Calculated properties

Formula & Symmetry & System & Functional & Calculated electronic band gap [eV] & experiment \\
\hline
wolframite-type NbGaO4 & - & - & evGW@r2SCAN & 5.33 & - \\
orthorhombic InHg2AgSe4 & No. 40 & - & HSE06 & 0.00 & - \\
hexagonal Sn2Rh3Ba & No. 191 & under biaxial strain of -3% in the (11-20) plane & MS0 & 0.00 & - \\
monoclinic GeH3BCl5NSi & No. 11 & at 3 GPa & HSE06+D3 & 5.98 & - \\
rhombohedral TlInF6 & No. 148 & - & HSE06 & 4.58 & - \\
monoclinic HgPb2STeSe & No. 8 & - & HSE06 & 0.62 & - \\
tetragonal Al5As4Sb & No. 82 & - & PBEsol & 1.25 & - \\
monoclinic AgYSe2 & No. 12 & under biaxial strain of +1.5% in the (100) plane & LDA & 1.58 & - \\
monoclinic MnCdTe2 & No. 8 & +2% biaxial strain parallel to (001), zero out-of-plane strain & PBEsol & 0.98 & unstrained MnCdTe2 (alloy, F-43m): band gap 2.2 eV (293 K, optical absorption edge) \\
monoclinic C14H8S2 & No. 14 & at 8 GPa & HSE06+D3 & 2.62 & - \\
cubic HgMg3S4 & No. 215 & - & LC-ωPBE & 8.03 & - \\
trigonal Ga2In4Te3Se3 & No. 156 & at 4 GPa & HSE06+D3 & 0.94 & - \\